DFT results

Calculations on LiYSe2 [R-3m] with PBEsol yield a volume of 22.2 A^3/atom. Calculations on face-centered cubic aluminium (-0.5% biaxial strain in the (110) plane) with r2SCAN (remark: doubtful: the k-mesh, or the interpolation on it, may be too coarse) yield a volume of 15.9 A^3/atom. Experiment gives unstrained Al (Fm-3m) a volume of 16.41 Å³/atom (diffraction). Calculations on rhombohedral AlBAs2 [R3m, No. 160] (-2.25% biaxial strain in the (0001) plane) with PBEsol on HSE06 bands + spin-orbit coupling yield a direction-averaged μ_e at 300 K of 333.1 cm²/Vs, an average electron mobility in the strained plane at 300 K of 265.2 cm²/Vs, an electron mobility perpendicular to the strained plane at 300 K of 468.9 cm²/Vs, a directionally averaged hole mobility at 300 K of 701.4 cm²/Vs, a ⟨μ_h⟩ in the strained plane (300 K) of 961.6 cm²/Vs and a hole mobility μ_h normal to the plane of strain at 300 K of 181.0 cm²/Vs. With PBEsol, we obtain for w-boron nitride [P63mc, No. 186] (+3% shear strain between [1-100] and [0001]) a bulk modulus of 386 GPa. Measurements on unstrained BN (wurtzite, P63mc) find a bulk modulus of 400 GPa (300 K). With WC, we obtain for hexagonal NbWCo6 [P-6m2, No. 187] a volume of 11.4 A^3/atom. Calculations on c-boron monoarsenide with PBE yield a computed E_g^dir of 3.283 eV. In the lab, BAs (F-43m) shows a smallest direct gap of 4.12 eV (zinc blende, 300 K, spectroscopic ellipsometry). With r2SCAN, we obtain for rock-salt zirconium monocarbide [Fm-3m, No. 225] (+3% biaxial strain in the (001) plane) a computed band gap E_g of 0.00 eV. Calculations on hexagonal molybdenum monoboride (MoB) [P-6m2, No. 187] (on the lattice of MoC) with r2SCAN (remark: doubtful) yield an electron-phonon resistivity at 300 K of 35.0 μΩ-cm. Experiment gives unstrained MoB (β, Cmcm) a resistivity of 25 μΩ cm (298 K). Calculations on diamond cubic elemental tin with GFN1-xTB (tight binding) yield a volume of 34.4 A^3/atom. Measurements on it find a volume of 34.19 Å³/atom (diffraction). With PBEsol on HSE06 bands + spin-orbit coupling, we obtain for trigonal SrGaGeH [P3m1, No. 156] a direction-averaged μ_e at 300 K of 219.2 cm²/Vs, a μ_e in the basal plane at 300 K of 294.1 cm²/Vs, a μ_n (∥ c, T = 300 K) of 69.53 cm²/Vs, an average electron mobility in the strained plane at 300 K of 294.1 cm²/Vs, an electron mobility perpendicular to the strained plane at 300 K of 69.53 cm²/Vs and a directionally averaged hole mobility at 300 K of 359.0 cm²/Vs. With r2SCAN, we obtain for zinc-blende aluminium phosphide [F-43m, No. 216] (+3.6% shear strain between [110] and [001]) a strain energy of 5.597 meV per atom and a stress in shear of 2.437 GPa. Calculations on tetragonal GaAlN2 [P4/mmm, No. 123] (+0.75% uniaxial strain along [110]) with PET-OMat-S (machine-learned potential) yield a volume of 9.1 A^3/atom. With PET-OMAD-S (machine-learned potential), we obtain for trigonal Hf2TaC3 [P-3m1, No. 164] an elastic tensor component C44 of 207.5 GPa, a Poisson's ratio (Hill) of 0.223, a v_L (polycrystal) of 5.995 km/s, a polycrystalline transverse sound velocity of 3.580 km/s and a θ_D from elastic constants of 519.1 K. With r2SCAN, we obtain for rhombohedral Ni3Sn2P2 [R-3m, No. 166] a volume of 15.5 A^3/atom. Calculations on cubic barium sulphide (BaS) [Fm-3m, No. 225] (on the lattice of SrS) with HSE06@PBE yield a computed E_g^dir of 2.553 eV. Experiment gives unstrained BaS (NaCl structure, Fm-3m) a smallest direct gap of 3.94 eV (2 K, at X). With LDA+SOC, we obtain for Sc4Cu3Au [Im-3m] a mean density of states in a window of roughly ±0.4 eV centred on E_F of 0.833 states/eV per atom.